K2ZrTaO6 [Fm-3m] by MACE-MPA-0 (machine-learned potential) -> incompressibility 140 GPa
Ag3AsO4 [P-43n, no. 218] by DFT-r2SCAN -> V/N 14.5 Å^3/atom; vs experiment: volume 14.31 Å³/atom (diffraction)
Y5ScGa2O2 [Amm2, no. 38] by DFT-r2SCAN -> density of states within about 0.2 eV of the Fermi energy 0.691 states/eV per atom
RaN2 [C2/c], -1.5% biaxial strain in the (010) plane by DFT-r2SCAN -> theoretical bandgap energy 0.00 eV
RbInAs [C2/m, no. 12] by DFT-r2SCAN -> speed of sound (shear waves, polycrystal) 1.282 km/s, Debye temperature from elastic constants 133.4 K
Fr2AsOF5 [I4mm, no. 107], -1.6% uniaxial strain along [110] by DFT-PBEsol -> V/N 21.2 Å^3/atom
H4MnBi3NS6 [R3, no. 146] by DFT-HSE06 -> net magnetic moment μ 0.33 μB per atom
Sn3Pt2Se10 [P-3m1, no. 164], -1% biaxial strain in the (0001) plane by r²SCAN+D3(BJ) -> V/N 23.9 Å^3/atom
MnAl2HfO6 [R3, no. 146] by DFT-r2SCAN (remark: not the ground state) -> incompressibility 191 GPa
VPt3 [Pm-3m, no. 221] by DFT-r2SCAN -> formation energy per atom -0.52 eV atom⁻¹; vs experiment: VPt3 (I4/mmm): formation enthalpy -110 kJ/mol (direct synthesis calorimetry at 1473 K)
ordered CdS0.8Se0.2 [I4/m, no. 87], +2% uniaxial strain along [001], other dimensions held by DFT-PBEsol -> strain energy Es 2.962 meV atom⁻¹, uniaxial stress (tension positive) 2.507 GPa
SrZrTeO6 [P312], at 6 GPa by DFT-HSE06 -> a-axis length 5.354 Å, c-axis length 5.067 Å, mass density 5.314 g/cc, average nearest-neighbor distance 1.992 Å, shortest O–neighbor distance in the first coordination shell 1.908 Å, longest O bond length in the first coordination shell 2.082 Å